Computed values

V$_{2}$ZrScP$_{2}$ in No. 107 by r²SCAN+SOC => density of states within about 0.2 eV of the Fermi energy 0.392 states/eV per atom
AuSr$_{6}$N in No. 12 by optB86b-vdW => density of states within about 0.2 eV of the Fermi energy 0.748 states/eV per atom
Ni$_{2}$RhMgC in No. 123 by SCAN => density of states within about 0.2 eV of the Fermi energy 0.629 states/eV per atom
Ag2Co5 in I4/mmm by PBEsol => density of states within about 0.2 eV of the Fermi energy 1.115 states/eV per atom, spin polarization P close to the Fermi level -72.07 %, VRH shear modulus G 62.26 GPa, Young's modulus E in the Hill approximation 167.5 GPa, elastic modulus C$_{11}$ 284.9 GPa, elastic modulus C$_{12}$ 89.67 GPa
ZnNiNa$_{2}$O$_{4}$ in No. 10 by AM05 => density of states within about 0.2 eV of the Fermi energy 0.402 states/eV per atom
ZrHfSiP in No. 160 by MS-B86bl => density of states within about 0.2 eV of the Fermi energy 0.712 states/eV per atom, avg. Fermi velocity v$_{F}$ 3.030 10⁵ m/s
NiVSi in No. 74 by r2SCAN => density of states within about 0.2 eV of the Fermi energy 0.748 states/eV per atom, Drude ħω_p (rms average over x, y and z) 3.299 eV, direction-averaged ρλ 12.83 10⁻¹⁶ Ω m²
Au2GeSTe2 in P3m1, on the lattice of In2GeSTe2 by r²SCAN+SOC (remark: doubtful: a control may not isolate what it is meant to, or may not be quite as described) => density of states within about 0.2 eV of the Fermi energy 0.516 states/eV per atom
FeAuNi in I4mm by HSE06 => density of states within about 0.2 eV of the Fermi energy 0.296 states/eV per atom, spin polarization P close to the Fermi level -36.24 %, VRH shear modulus G 49.76 GPa, Young's modulus E in the Hill approximation 131.9 GPa, elastic modulus C$_{11}$ 272.5 GPa, elastic modulus C$_{12}$ 38.23 GPa
Ag$_{4}$TiY in No. 65 by HSE12s (remark: doubtful: the cells may be in different spin or electronic states, so their differences needn't come from the stated change) => density of states within about 0.2 eV of the Fermi energy 0.324 states/eV per atom, spin polarization P close to the Fermi level -5.39 %, largest atomic spin magnetic moment 1.151 μ_B
iron monophosphide in No. 109 by PBEsol+SOC => density of states within about 0.2 eV of the Fermi energy 0.517 states/eV per atom, largest atomic spin magnetic moment 1.124 μ_B, magnitude of the largest atomic orbital magnetic moment 0.007 μ_B [experiment: FeP (Pnma): ordered moment 0.4 μB (for Fe, roughly, by neutron diffraction)]
SnRh$_{6}$Mo in No. 123, on the lattice of MoRh6Ga by PBEsol => density of states within about 0.2 eV of the Fermi energy 0.617 states/eV per atom
Ga$_{4}$NAs$_{3}$ in No. 25 by HSE06 => density of states within about 0.2 eV of the Fermi energy 0.013 states/eV per atom
Zr$_{4}$P$_{2}$Se$_{3}$S in No. 6, -0.75% uniaxial strain along [100] by HSE06+D3(BJ) (remark: doubtful) => density of states within about 0.2 eV of the Fermi energy 0.263 states/eV per atom
AuAgNi$_{2}$ in No. 10 by r2SCAN => density of states within about 0.2 eV of the Fermi energy 0.750 states/eV per atom, avg. Fermi velocity v$_{F}$ 3.543 10⁵ m/s, spin polarization P close to the Fermi level -62.31 %, largest atomic spin magnetic moment 0.775 μ_B
In$_{4}$AuAg in No. 123 by HSE06 => density of states within about 0.2 eV of the Fermi energy 0.319 states/eV per atom
Zn$_{2}$AuCaGe in No. 107 by WC => density of states within about 0.2 eV of the Fermi energy 0.332 states/eV per atom
InB$_{2}$As$_{2}$Sb in No. 44 by LDA => density of states within about 0.2 eV of the Fermi energy 0.276 states/eV per atom
Al$_{2}$NP in No. 115, -2.4% uniaxial strain along [100] by r2SCAN (remark: doubtful: the average over energy may be far from the value at the Fermi level itself, and can even change the other way) => density of states within about 0.2 eV of the Fermi energy 0.082 states/eV per atom
Cu$_{3}$Zn$_{5}$ in No. 123 by PBEsol => density of states within about 0.2 eV of the Fermi energy 0.227 states/eV per atom, VRH shear modulus G 34.50 GPa, Young's modulus E in the Hill approximation 94.72 GPa, elastic modulus C$_{11}$ 142.8 GPa, elastic modulus C$_{12}$ 113.9 GPa, elastic modulus C$_{13}$ 119.8 GPa
VPtNi in P-6m2 by vdW-DF => density of states within about 0.2 eV of the Fermi energy 0.767 states/eV per atom, avg. Fermi velocity v$_{F}$ 4.025 10⁵ m/s
Cu$_{4}$PdCa in No. 216, on the lattice of CaPdAg4 by PBEsol => density of states within about 0.2 eV of the Fermi energy 0.351 states/eV per atom
Ta2MoN3 in R32, -1% uniaxial strain along [0001] by HISS => density of states within about 0.2 eV of the Fermi energy 0.283 states/eV per atom, ΔE vs. the undeformed cell 2.573 meV per atom, longitudinal stress in uniaxial tension (+) or compression (−) -8.362 GPa
Sc$_{2}$Y$_{2}$Ge$_{2}$N in No. 139 by r²SCAN+SOC => density of states within about 0.2 eV of the Fermi energy 0.798 states/eV per atom
Ni$_{5}$Mn in No. 65, +2.25% shear strain between [100] and [010] by r2SCAN => density of states within about 0.2 eV of the Fermi energy 0.669 states/eV per atom, spin polarization P close to the Fermi level -55.25 %, largest atomic spin magnetic moment 3.613 μ_B, ΔE vs. the undeformed cell 2.531 meV per atom, shearing stress 3.242 GPa
palladium, -0.8% biaxial strain in the (110) plane by mBEEF => density of states within about 0.2 eV of the Fermi energy 2.017 states/eV per atom, avg. Fermi velocity v$_{F}$ 3.070 10⁵ m/s, Drude ħω_p (rms average over x, y and z) 7.486 eV, direction-averaged ρλ 4.540 10⁻¹⁶ Ω m², ΔE vs. the undeformed cell 0.765 meV per atom, average of the two in-plane principal stresses (tension taken as positive) -1.405 GPa [experiment: unstrained Pd (Fm-3m): plasma energy 6.5 eV (crystalline, Drude fit)]
dihafnium sulfide in No. 194, +1.5% biaxial strain in the (0001) plane, other dimensions held by rev-vdW-DF2 => density of states within about 0.2 eV of the Fermi energy 0.452 states/eV per atom, ΔE vs. the undeformed cell 7.390 meV per atom, average of the two in-plane principal stresses (tension taken as positive) 4.161 GPa
Ag$_{2}$ScY in No. 123, on the lattice of YScCu2 by HSEsol => density of states within about 0.2 eV of the Fermi energy 0.472 states/eV per atom, avg. Fermi velocity v$_{F}$ 6.209 10⁵ m/s
CuPt$_{5}$ in No. 189 by SCAN+rVV10 => density of states within about 0.2 eV of the Fermi energy 1.458 states/eV per atom
Ni$_{3}$ScMg$_{2}$ in No. 123 by r2SCAN => density of states within about 0.2 eV of the Fermi energy 0.571 states/eV per atom
ZnSe in Fm-3m, +2% biaxial strain in the (001) plane by LDA => density of states within about 0.2 eV of the Fermi energy 0.357 states/eV per atom, avg. Fermi velocity v$_{F}$ 5.011 10⁵ m/s, ΔE vs. the undeformed cell 6.926 meV per atom, average of the two in-plane principal stresses (tension taken as positive) 2.942 GPa
AgPtPd$_{2}$ in No. 123 by LDA => density of states within about 0.2 eV of the Fermi energy 1.416 states/eV per atom, avg. Fermi velocity v$_{F}$ 2.603 10⁵ m/s